compound; space group; functional; volume [Å³/atom]; expt.
Sr7Mn4O15; P2_1/c; r2SCAN+U+rVV10; 13; -
rutile SnO2; -; r2SCAN+rVV10; 12; volume = 11.91 Å³/atom (diffraction)
triclinic Cu4O(AsO4)2; -; r2SCAN; 12; volume = 12.00 Å³/atom (diffraction)
TiAlGe; Cmcm; r2SCAN; 16; -
TiNbSi; Fmmm; r2SCAN; 16; -
Y3Ag3Ga8; Immm; PBEsol; 18; -
Gd3SbO7; Cmcm; r2SCAN; 14; -
Co6Pd5; P-1; r2SCAN; 13; -